{"compound": "MgLi2SiTe4", "space_group": "I-42m, tetragonal", "system": "+1% [100] uniaxial strain", "method": "DFT-r2SCAN", "computed Eg (direct) [eV]": 1.823}
{"compound": "MgHfN2", "space_group": "P3m1, trigonal", "method": "DFT-HSE06", "computed Eg (direct) [eV]": 4.441}
{"compound": "PbSi5", "space_group": "C2/m, monoclinic", "system": "-1.2% equibiaxial strain in (001)", "method": "B3PW91", "computed Eg (direct) [eV]": 0.931}
{"compound": "ordered In0.2Al0.8P0.8Sb0.2", "space_group": "R3m, rhombohedral", "system": "in the unit cell of InAl4P4As", "method": "DFT-HSE06", "computed Eg (direct) [eV]": 1.573}
{"compound": "strontium zinc oxide", "space_group": "Cmcm, orthorhombic", "system": "in the unit cell of BaZnO2", "method": "DFT-HSE06", "computed Eg (direct) [eV]": 3.144, "lab value": "SrZnO2 (Pnma): band gap 3.95 eV (nanostructure, optical absorption edge)"}
{"compound": "Cd2In2O5", "space_group": "R3m, rhombohedral", "method": "sX-LDA", "computed Eg (direct) [eV]": 1.483}
{"compound": "ordered Ga0.75Al0.25P0.25As0.75", "space_group": "Pmm2, orthorhombic", "system": "+1.5% equibiaxial strain in (001)", "method": "revM06", "computed Eg (direct) [eV]": 3.101}
{"compound": "Mg2SSe", "space_group": "P-4m2", "system": "+1.5% biaxial strain in the (100) plane", "method": "DFT-HSE06", "computed Eg (direct) [eV]": 3.668}
{"compound": "Cu2ZnZrSe4", "space_group": "I-4, tetragonal", "method": "DFT-r2SCAN", "computed Eg (direct) [eV]": 1.379}
{"compound": "anti-K2NiF4-type Ca4P2O", "method": "PBEsol+D3(BJ)", "computed Eg (direct) [eV]": 1.442}
{"compound": "ordered HgSn0.5Ge0.5P2", "space_group": "I-4, tetragonal", "method": "HISS", "computed Eg (direct) [eV]": 1.109, "direction-averaged hole mass mh (harmonic mean) [m0]": 0.160}
{"compound": "ordered CaAs0.5P3.5", "space_group": "P1, triclinic", "method": "SOGGA11-X", "computed Eg (direct) [eV]": 3.210}